Cu3Mn4O12Sr (Im-3, No. 204) | HSE06 | energy of formation: -1.51 eV per atom
AgGa2NaO4 (P-3m1, No. 164) | r2SCAN | energy of formation: -1.74 eV per atom
fluorite CeO2 | r2SCAN | energy of formation: -3.72 eV per atom [measured: formation enthalpy = -1089 kJ/mol, or -3.762 eV/atom (fluorite, 298 K)]
B4MoTi3W2 (Amm2, No. 38) | r2SCAN | energy of formation: -0.69 eV per atom
AlFeGa (Pmmm, No. 47) | r2SCAN | energy of formation: -0.17 eV per atom
BeCu2S4Si (I-42m, No. 121) | r2SCAN | energy of formation: -0.71 eV per atom
CaCdF8NaY (I-4m2, No. 119) | r2SCAN | energy of formation: -3.68 eV per atom
As2Ba2Ca2O (I4/mmm, No. 139) | r2SCAN | energy of formation: -1.97 eV per atom
walstromite (BaCa2O9Si3) | r2SCAN+rVV10 | energy of formation: -3.33 eV per atom
KNbS2 (P63/mmc) | r2SCAN+rVV10 | energy of formation: -1.42 eV per atom
FeO6P2 (C2/c, No. 15) | r2SCAN+U | energy of formation: -2.29 eV per atom
α-NaMnO2 (C2/m) | r2SCAN | energy of formation: -2.09 eV per atom
A15 Cr3Ge | PBEsol | energy of formation: -0.17 eV per atom
spinel In2MgS4 | r2SCAN+rVV10 | energy of formation: -1.06 eV per atom
Eu2H6Os (Fm-3m, No. 225) | r2SCAN | energy of formation: -0.67 eV per atom
H7Sc4 (P-43m, No. 215) | r2SCAN | energy of formation: -0.70 eV per atom
BeCu2GeS4 (I-4, No. 82) | r2SCAN | energy of formation: -0.62 eV per atom
AgF2Na (R-3m, No. 166) | r2SCAN | energy of formation: -2.05 eV per atom
Ga5Rh3Tb2 (Ibam, No. 72) | r2SCAN | energy of formation: -0.88 eV per atom
Ba3FeNb2O9 (P-3m1) | r2SCAN+U | energy of formation: -3.09 eV per atom
InSbS4 (P2/m) | r2SCAN | energy of formation: -0.38 eV per atom
H3NiY (Cmcm, No. 63) | r2SCAN | energy of formation: -0.57 eV per atom
C4NbTi3 (R-3m, No. 166) | r2SCAN | energy of formation: -0.91 eV per atom
rocksalt SbSc (Fm-3m, No. 225) | rev-vdW-DF2 | energy of formation: -0.99 eV per atom [measured: formation enthalpy = -224 kJ/mol (298 K, direct synthesis calorimetry)]